1. ZrNi3Ga2 (P63/mmc): r2SCAN meta-GGA calculated band gap 0.00 eV
2. B-Ta2O5, no spin: r2SCAN meta-GGA calculated band gap 3.67 eV [observed: Ta2O5 (phase not stated): band gap = 3.9 eV]
3. AgMgGaTe3 (Cm): G0W0 with spin-orbit coupling calculated band gap 1.23 eV
4. kyawthuite (BiSbO4) (C2/c): an optimally tuned hybrid with spin-orbit coupling calculated band gap 4.57 eV
5. Ca3Ti2O7 (Cmc21): HSE06 hybrid DFT calculated band gap 4.09 eV [observed: band gap = 3.94 eV (single crystal, 300 K, optical absorption)]
6. LaGeBi (Cmcm): DFT-LDA calculated band gap 0.00 eV
7. Heusler Pd2MnAl (Fm-3m): r2SCAN meta-GGA calculated band gap 0.00 eV
8. Sr2ScTaO6 (P21/c): DD-RSH-CAM with spin-orbit coupling calculated band gap 6.38 eV
9. ordered Ga0.25Al0.75N (Pm): HSE06 hybrid DFT calculated band gap 4.95 eV [observed: Ga0.25Al0.75N (alloy, P63mc): band gap = 5.2 eV (film, doped, 295 K, photoluminescence)]
10. CuCd2GaSe2S2 (Cm): HSE06 hybrid DFT calculated band gap 0.77 eV
11. sulvanite-type Cu3TaTe4: r2SCAN meta-GGA calculated band gap 1.32 eV
12. ordered Mg0.5Cd0.5Te (P-4m2): HSE06 hybrid DFT calculated band gap 2.29 eV
13. CaO3 (Aea2): HSE06 hybrid DFT calculated band gap 4.68 eV
14. MnPtF6 (R-3): r2SCAN meta-GGA calculated band gap 1.53 eV
15. MgSnAsP (Cc): HSE06 hybrid DFT calculated band gap 1.65 eV
16. Ba6SnNb4O18 (R-3m): r2SCAN meta-GGA calculated band gap 3.77 eV
17. Zn2AsN3 (Cmc21): r2SCAN meta-GGA calculated band gap 1.94 eV
18. SrAl2O4 (P21): DD-RSH-CAM with spin-orbit coupling calculated band gap 8.29 eV [observed: band gap = 6.5 eV]
19. Sr3Sc(BO3)3 (R-3): DD-RSH-CAM with spin-orbit coupling calculated band gap 8.86 eV
20. Co2Si3 (P-3m1): r2SCAN meta-GGA calculated band gap 0.00 eV
21. 8H-ZnS (P63mc): DD-r2SCANH with spin-orbit coupling calculated band gap 3.93 eV [observed: band gap = 3.83 eV (8H)]
22. defect chalcopyrite HgGa2Te4 (I-4): DD-r2SCANH with spin-orbit coupling calculated band gap 1.27 eV
23. ordered Ga0.2Al0.8Sb (Imm2): DD-r2SCANH with spin-orbit coupling calculated band gap 1.44 eV [observed: Ga0.2Al0.8Sb (alloy, F-43m): band gap = 1.49 eV (300 K, cast ingot, p-type 8.6e17 to 2.8e18 cm-3, optical)]
24. BaB6 (Pm-3m): r2SCAN+rVV10 calculated band gap 0.00 eV
25. Sc2S3 (Fddd): HSE06 hybrid DFT calculated band gap 1.99 eV [observed: band gap = 2.8 eV]
26. La2W2N5H (Amm2): HSE06 hybrid DFT calculated band gap 0.00 eV
27. ZrNb5C6 (C2/m): r2SCAN meta-GGA calculated band gap 0.00 eV
28. CsCuZrS3 (Cmcm): DD-r2SCANH with spin-orbit coupling calculated band gap 1.74 eV [observed: band gap = 1.42 eV (diffuse reflectance)]
29. SrGeSe2 (P21/c): r2SCAN meta-GGA calculated band gap 1.67 eV
30. Ta2BC (Cmcm): r2SCAN meta-GGA calculated band gap 0.00 eV
31. BaSbTe3 (P212121): HSE06 hybrid DFT calculated band gap 0.89 eV
32. Cu2CdSiSe4 (Pmn21): HSE06 hybrid DFT calculated band gap 1.58 eV